Simulation summary

Crystal & Space group & System & Theory & Computed smallest direct gap [eV] & expt. \\
\hline
GeSi11 & P3m1 & lattice fixed to that of SnSi11 & hybrid DFT (HSE06) & 1.975 & - \\
LaScO3 & P63/mmc & +2% uniaxial strain along [0001] & DFT-PBEsol & 3.292 & unstrained LaScO3 (Pnma): band gap 6.0 eV (onset of optical conductivity) \\